Computed values

r2SCAN+U+rVV10 run on hexagonal vanadium monoxide (P6_3/mmc, no. 194) finished: net magnetic moment = 0.00 μB/atom
DFT (r2SCAN) run on Na3AlF6 (P21/c) finished: volume = 11.3 Å³/atom; vs observed: volume = 11.75 Å³/atom (diffraction)
DFT (r2SCAN) run on Ti6BAs2 (P-62m) finished: formation energy = -0.88 eV/atom
DFT (PBE) run on tetragonal Ca1 Ni2 Sb2 Zr1 (I-42d, no. 122) finished: net magnetic moment = 0.00 μB/atom
DFT (PBE) run on orthorhombic ordered In0.5Al0.5F2 (C222_1, no. 20) finished: density = 2.53 g/cm³, energy above competing phases = 50 meV/atom, cohesive energy = 4.59 eV/atom
DFT (r2SCAN) run on monoclinic H11 Na2 Ta4 W5 (P2/m, no. 10) finished: net magnetic moment = 0.00 μB/atom
DFT (r2SCAN) run on monoclinic Ca1 O5 Si1 V1 (Cc, no. 9) finished: density = 3.66 g/cm³, energy above competing phases = -5 meV/atom, cohesive energy = 6.26 eV/atom
DFT (r2SCAN) run on YMnIn (Pnma) finished: theoretical band gap = 0.00 eV
r2SCAN+rVV10 run on PtPb3Bi (P42/mnm) finished: volume = 27.0 Å³/atom
DFT (LDA) run on cubic Cr3 N1 Rh1 (Pm-3m, no. 221) finished: volume = 10.4 Å³/atom
DFT (PBE) run on cubic C4 Mo3 U1 (Pm-3n, no. 223) finished: density = 9.49 g/cm³, energy above competing phases = 643 meV/atom, cohesive energy = 6.66 eV/atom, states at Fermi level = 0.66 per eV per atom
DFT (PBE) run on La2HfO5 (P21/m) finished: theoretical band gap = 4.10 eV